Simulation summary

Within r2SCAN+rVV10, tetragonal MnMgTe2 (No. 115) is found to have a density of 4.32 g/cm³, an energy above competing phases of 19 meV/atom and a cohesive energy of 3.35 eV/atom.

hexagonal SnPdEr (No. 189) was studied in r²SCAN, where its formation energy equals -0.98 eV/atom.

CaB2C6 (Amm2) was studied in r²SCAN, where its net magnetic moment equals 0.00 μB/atom.

cubic perovskite potassium calcium chloride was studied in r2SCAN+rVV10, where its bulk modulus equals 29 GPa.

orthorhombic magnesium orthovanadate (No. 64) was studied in the RPA on the volume (on r2SCAN's orbitals), where its volume by the RPA equals 11.05 Å³ per atom.

rhombohedral BiGeTe3 (No. 148) was studied in HSE, where its computed least direct gap equals 0.83 eV.

a (212)-oriented orthorhombic SnInCo surface (No. 62) was studied in r²SCAN, where its work function equals 4.24 eV.

Ba2Se3 (C2/m) was studied in HSE, where its computed least direct gap equals 2.20 eV.

hexagonal Ti4SiN3 (No. 194) was studied in GGA-PBEsol, where its formation energy equals -1.64 eV/atom.

orthorhombic CoFeB (No. 69) was studied in r²SCAN (remark: not an altermagnet), where its spin polarisation of a current along its best direction equals 0.00 %, its largest altermagnetic splitting equals 0.00 eV and its mean altermagnetic splitting equals 0.000 eV.

Within r²SCAN, ErNbSi (I4/mmm) is found to have a bulk modulus of 112 GPa.

Within r²SCAN, Cs3PSe4 (Pnma) is found to have a shear modulus of 5 GPa and a Young's modulus of 14 GPa.

Within r²SCAN, Ag2BeSnSe4 (I-4) is found to have a density of 5.59 g/cm³, an energy above competing phases of 1 meV/atom and a cohesive energy of 3.32 eV/atom.

Within HSE, Sn4TeS3 (Pm) is found to have a computed least direct gap of 1.11 eV and a computed band gap with spin-orbit coupling of 0.70 eV.

In experiments on BaRuO3 (R-3m), the volume is 13.78 Å³/atom (diffraction). Within r²SCAN, 6H-barium ruthenate is found to have a volume of 13.4 Å³/atom.

Within r²SCAN, SmNiO3 (Pnma) (remark: 4f moments left out) is found to have a largest atomic moment of 0.96 μB, a magnetisation of 0.22 T, a size of the spin polarisation at Fermi level of 100 % and a lead of parallel spins over the best other order of 20 meV per magnetic atom.